Simulation summary

Mg3NSb [Pm-3m], (001)-plane biaxial strain: +1.6%, cell clamped out of plane by DFT (LDA) => calculated energy gap 0.65 eV [lab value: Mg3NSb (Pm-3m): smallest direct gap = 1.3 eV (film, 295 K, optical absorption onset)]
ErMnIr4 [F-43m] by hybrid DFT (HSE06) (remark: not the ground state) => calculated energy gap 0.00 eV
I6Pb2Sn [C2/m] by DD-r2SCANH => calculated energy gap 3.12 eV
AgAuCl6 [P312], [0001]–[1-100] shear strain: +1.12% by PBE0 => calculated energy gap 1.48 eV
AuO3Ru [Pmmm] by r2SCAN+rVV10 => calculated energy gap 0.00 eV
AlSn3Ta2 [Fmm2] by hybrid DFT (HSE06) => calculated energy gap 0.00 eV
AlCu4GaS6 [Cm] by hybrid DFT (HSE06) => calculated energy gap 0.00 eV
CaGeTe2 [Pm] by GW (G₀W₀@HSE06) => calculated energy gap 1.37 eV